Calculated properties

Q: What does DFT-r2SCAN give for Y3Fe2B2N3 (space group I4/mmm) (ferromagnetic)?
A: The formation enthalpy is -1.30 eV atom⁻¹.

Task: estimate the DFT-PBEsol result for SrAu2Se2 (space group C2/c).
Answer: electron effective mass m* 0.24 m0

Task: estimate the AM05 result for Ca2LaAg2In7 (space group R-3m).
Answer: D(E) averaged from about 0.4 eV below to about 0.4 eV above E_F 0.440 states/eV per atom

Task: estimate the DFT-r2SCAN result for NaSrHfNbO6 (space group F-43m).
Answer: formation enthalpy -3.25 eV atom⁻¹

Task: estimate the DFT-HSE06 result for Ca4H6BrCl (space group C2/m) (-1.5% uniaxial strain along [010]).
Answer: length of lattice vector a 15.09 Å, unit-cell parameter b 3.821 Å, c 6.778 Å, volumetric mass density 2.674 g/cc, average nearest-neighbor distance 2.403 Å and shortest Cl–neighbor distance in the first coordination shell 3.030 Å

Q: What does DFT-r2SCAN give for Bi2Ge2O7 (space group Fd-3m) (-1.2% [001] uniaxial strain)?
A: The average volume per atom is 11.9 Å3/atom.

Task: estimate the PET-OMAD-S (machine-learned potential) result for Cd2GeSiN4 (space group I-42m) ((001) plane strained biaxially by +3%).
Answer: average volume per atom 12.7 Å3/atom

Task: estimate the DFT-PBEsol result for TiAl5TaMn2 (space group Cm).
Answer: average volume per atom 14.3 Å3/atom

Q: What does DFT-PBEsol give for 1T-PdTe2 ((10-10) plane strained biaxially by +3%)?
A: The average volume per atom is 24.8 Å3/atom.
Experiment gives unstrained PdTe2 (P-3m1) a volume of 23.90 Å³/atom (113 K, diffraction).

Task: estimate the DFT-PBEsol result for Rb2PbGe2Te4 (space group C2/m).
Answer: average volume per atom 33.9 Å3/atom

Task: estimate the DFT-PBEsol result for PtS (space group Fm-3m).
Answer: average volume per atom 15.4 Å3/atom
Experimentally, PtS (P42/mmc) has a volume of 18.36 Å³/atom (diffraction).

Task: estimate the PBEsol+SOC result for CeAuOS (space group Cmme) (applied [010]–[001] shear of +3.6%).
Answer: net spin moment 0.20 μ_B/atom

Q: What does BEEF-vdW give for Ir3Ga (space group Fm-3m)?
A: The net spin moment is 0.32 μ_B/atom.

Q: What does DFT-HSE06 give for Sn5C4O (space group Immm) ((001) plane strained biaxially by +1.5%)?
A: The average volume per atom is 14.0 Å3/atom.

Task: estimate the DFT-HSE06 result for Mo2VS6 (space group C2/m) (remark: doubtful: the run may have ended in a false, metastable or unconverged electronic or spin state).
Answer: highest spin magnetic moment among all atomic sites 0.103 Bohr magnetons

Task: estimate the PET-OMat-S (machine-learned potential) result for SnGe5C2 (space group Pmm2).
Answer: formation enthalpy 0.44 eV atom⁻¹